Simulation summary

[DFT-r2SCAN] Co1 Mn1 (P4/mmm, #123) (remark: doubtful: the cell isn't fully relaxed): cell volume per atom = 12.2 A^3/atom
[rev-vdW-DF2] Cl5 Na2 Sb1 Sc2 (I4/mmm, #139), at a pressure of 1 GPa: cell volume per atom = 24.4 A^3/atom
[PET-OMat-S (machine-learned potential)] Ga6 Ta5 (Cmmm, #65), at a pressure of 5 GPa: cell volume per atom = 16.0 A^3/atom
[PET-OMat-S (machine-learned potential)] α-Sr₂VO₄: cell volume per atom = 13.9 A^3/atom; vs measured: volume 13.22 Å³/atom (diffraction)
[r²SCAN+D3(BJ)] C16H4F10N4 (P-1): cell volume per atom = 10.6 A^3/atom; vs measured: volume 10.82 Å³/atom (100 K, diffraction)
[DFT-PBEsol] Hf1 Mn2 O8 Te1 (Cmmm, #65), collinear AFM, moments changing sign from one (001) plane to the next: cell volume per atom = 11.4 A^3/atom
[PET-OMat-S+D3(BJ) (machine-learned potential)] GdF3 (P63/m): cell volume per atom = 14.3 A^3/atom
[MACE-MPA-0 (machine-learned potential)] Zr4IrRhCo2 (Amm2): cell volume per atom = 17.6 A^3/atom
[r²SCAN+D3(BJ)] C₄H₁₀Se (P1, #1), (010) biaxial strain, ε = +0.5% (remark: doubtful): cell volume per atom = 9.4 A^3/atom
[DFT-PBEsol] Mn3 Nb2 V1 (I4/mmm, #139): cell volume per atom = 13.1 A^3/atom
[WC] Mg3LiHg2 (P4/mmm): cell volume per atom = 19.1 A^3/atom
[DFT-r2SCAN] Ag2 Co5 Ir1 (Amm2, #38), +0.5% [001] uniaxial strain: cell volume per atom = 13.1 A^3/atom
[DFT (LDA)] Np2 Pt2 Sn1 (P4/mbm, #127): cell volume per atom = 20.7 A^3/atom
[r²SCAN+rVV10] Sn1 Te10 Zr1 (Amm2, #38), at a pressure of 6 GPa: cell volume per atom = 29.1 A^3/atom
[SevenNet-0 (machine-learned potential)] C3 Cr1 Ta1 Ti1 (Imm2, #44): cell volume per atom = 10.2 A^3/atom
[WC] monoclinic InTaO₄, (010) biaxial strain, ε = +2%: cell volume per atom = 12.4 A^3/atom; vs measured: unstrained InTaO4 (P2/c): volume 11.98 Å³/atom (diffraction)